{"compound": "tetragonal Ni₃Fe₂", "space_group": "#139", "method": "r2SCAN+rVV10", "modulus of elasticity in shear [GPa]": 93, "Young's modulus (Y) [GPa]": 242}
{"compound": "MnP-type VAs", "space_group": "Pnma", "system": "(101) surface", "method": "r²SCAN", "vacuum work function [eV]": 4.9}
{"compound": "rhombohedral CuK₅Sb₂", "space_group": "#166", "method": "r2SCAN+rVV10", "modulus of elasticity in shear [GPa]": 6, "Young's modulus (Y) [GPa]": 16}
{"compound": "monoclinic Pt₅Ge", "space_group": "#12", "method": "LDA", "modulus of elasticity in shear [GPa]": 60, "Young's modulus (Y) [GPa]": 168}
{"compound": "wurtz-stannite MgCu₂SiSe₄", "method": "r2SCAN+rVV10, for its lowest face", "surface energy γ [J/m^2]": 0.34, "surface IP [eV]": 5.14}
{"compound": "monoclinic TiHfC(201) surface", "space_group": "#12", "method": "r²SCAN", "γ_surf [J/m^2]": 2.1}
{"compound": "monoclinic FeSbSe", "space_group": "#14", "method": "r²SCAN", "net magnetization [μ_B/atom]": 0.0}
{"compound": "beta-MoZnO₄", "method": "r²SCAN", "modulus of elasticity in shear [GPa]": 38, "Young's modulus (Y) [GPa]": 104}
{"compound": "orthorhombic HfCuTlSe₃", "space_group": "#63", "method": "a search for surface states (r2SCAN)", "remark": "a narrow gap among heavy atoms, without spin-orbit coupling", "calculated energy depth to which empty surface states extend into the bandgap [eV]": 0.02, "calculated extent of occupied surface states into the band gap [eV]": 0.04, "calculated portion of the bandgap spanned by surface states [eV]": 0.06}
{"compound": "tetragonal TiSrN₂", "space_group": "#129", "method": "r²SCAN", "net magnetization [μ_B/atom]": 0.0}
{"compound": "tetragonal GaCu₂BSe₄", "space_group": "#82", "method": "r²SCAN", "r2SCAN electronic dielectric constant": 8.97}
{"compound": "cubic CoTi", "space_group": "#221", "system": "spin-unpolarized", "method": "r2SCAN+rVV10", "bulk modulus B [GPa]": 199, "expt.": "CoTi (Pm-3m): bulk modulus 154 GPa"}
{"compound": "cubic Zr₇CrPb₈O₂₄", "space_group": "#221", "method": "r2SCANh", "calculated band gap E_g [eV]": 1.6}
{"compound": "tetragonal HgK₂GeTe₄", "space_group": "#121", "method": "r2SCAN+rVV10", "modulus of elasticity in shear [GPa]": 12, "Young's modulus (Y) [GPa]": 30}
{"compound": "orthorhombic RhYO₃", "space_group": "#62", "method": "r²SCAN", "bulk modulus B [GPa]": 206}
{"compound": "orthorhombic Co₂NaSi₃(100) surface", "space_group": "#63", "method": "r²SCAN", "r2SCAN molecular adsorption energy of NH₃ [eV]": -0.92}
{"compound": "Bi3Te2Se", "space_group": "P-3m1", "method": "r2SCAN+rVV10", "net magnetization [μ_B/atom]": 0.0}
{"compound": "hexagonal Sn₂GaFe₃", "space_group": "#191", "method": "r²SCAN", "formation energy per atom [eV/atom]": 0.0}
{"compound": "ZnMnSi2O6", "space_group": "C2/c", "method": "r2SCAN+U", "net magnetization [μ_B/atom]": 0.0}
{"compound": "orthorhombic TiP₂", "space_group": "#62", "method": "r²SCAN", "net magnetization [μ_B/atom]": 0.0}
{"compound": "orthorhombic AuGeTe", "space_group": "#31", "method": "r2SCAN+rVV10", "exfoliation energy per unit area [meV/Å^2]": 23.4, "exfoliation energy per unit area without the van der Waals term [meV/Å^2]": 6.31}
{"compound": "Ruddlesden-Popper Sr2TiO4", "space_group": "I4/mmm", "method": "an optimally tuned hybrid with spin-orbit coupling", "calculated band gap E_g [eV]": 4.0, "expt.": "band gap 3.5 eV (powder, UV-Vis against BaSO4)"}
{"compound": "tetragonal FeTe", "space_group": "#119", "method": "r2SCAN+rVV10", "average volume per atom [Å3/atom]": 28, "expt.": "FeTe (P63/mmc): volume 17.67 Å³/atom (diffraction)"}
{"compound": "thortveitite-type Mg₂As₂O₇(110) surface", "space_group": "#12", "method": "the study of adsorption in HSE06+D4 (starting from r2SCAN's structures)", "HSE06-D4 adsorption energy of OH [eV]": 2.18}